Calculated properties

compound  space group  case  functional  remark  result  observed
rhombohedral Ti4IrNi3  R-3m  +1.6% biaxial strain in the (0001) plane, other dimensions held  r2SCAN  -  average nearest-neighbour interatomic distance 2.582 angstrom; shortest bond length from Ir to its first coordination sphere 2.678 angstrom; distance from iridium to the furthest atom in its first coordination sphere 2.969 angstrom  -
rhombohedral CuAgSn6  R-3  -  PBEsol  -  ΔHf 0.03 eV atom⁻¹  -
tetragonal TaNi6Cd  P4/mmm  -2% biaxial strain in the (001) plane  r2SCAN  -  reflectivity at 589 nm 65.11 %; 589 nm refractive index 2.724; extinction coefficient at 589 nm 4.167; 193 nm refractive index 1.198; extinction coefficient at 193 nm 2.039  -
YAg2Ga2  I4/mmm  -  PBEsol  -  lowest zone-center optical phonon frequency (negative if imaginary) 70.46 cm^-1  -
tetragonal BaAu3Si  P4/nmm  -  SevenNet-0 (machine-learned potential)  -  bulk modulus 63 GPa  -
orthorhombic Pd3Ge  Pmmn  -  r2SCAN  -  cell volume per atom 14.8 Å3/atom  -
monoclinic Ti2Cr6C4AsP3  Cm  -  r2SCAN  doubtful  mean bond length between the Cr site and its 3 nearest neighbours 2.072 angstrom  -
tetragonal Ta4FeP  P4/mcc  -1.2% biaxial strain in the (001) plane  SCAN  -  DOS near EF (about ±0.4 eV) 0.741 states/eV per atom  -
hexagonal Fe6AlGaSi4  P6/mmm  -  PBEsol  -  ΔHf -0.39 eV atom⁻¹  -
MnIr3Al2  P-3m1  -  LDA  -  cell volume per atom 13.1 Å3/atom  -
B2 TiRu  Pm-3m  -1.5% uniaxial strain along [111]  SCAN+rVV10  -  cell volume per atom 14.2 Å3/atom  unstrained TiRu (Pm-3m): volume 14.42 Å³/atom (diffraction)
orthorhombic Ge2SnSiO8  Pmmm  -1% uniaxial strain along [001]  BLYP  -  computed energy gap 1.48 eV  -
rhombohedral LiZnIn2  R-3m  -  PET-MAD-S 1.6 (machine-learned potential)  -  arithmetic mean of the Voigt and Reuss shear moduli 10.34 GPa; Hill-averaged Young's modulus 28.62 GPa; stiffness matrix element C11 51.89 GPa; stiffness matrix element C12 42.32 GPa; stiffness matrix element C13 22.38 GPa; stiffness matrix element C33 94.07 GPa  -
hexagonal Sr3Ca3As4N2  P-62m  -  LDA  doubtful: it includes the strain energy of another functional's geometry  ΔHf -0.99 eV atom⁻¹  -
V11Mn  Immm  -  PET-OMat-S (machine-learned potential)  -  cell volume per atom 13.1 Å3/atom  -
trigonal WPt2S4Se2  P3m1  -  MS2  -  DOS near EF (about ±0.2 eV) 0.118 states/eV per atom  -